DFT results

formula, symmetry, functional, volume per atom [Å^3/atom], experimental value
CeO4V, "I41/amd, tetragonal", LDA, 14, volume = 14.62 Å³/atom (diffraction)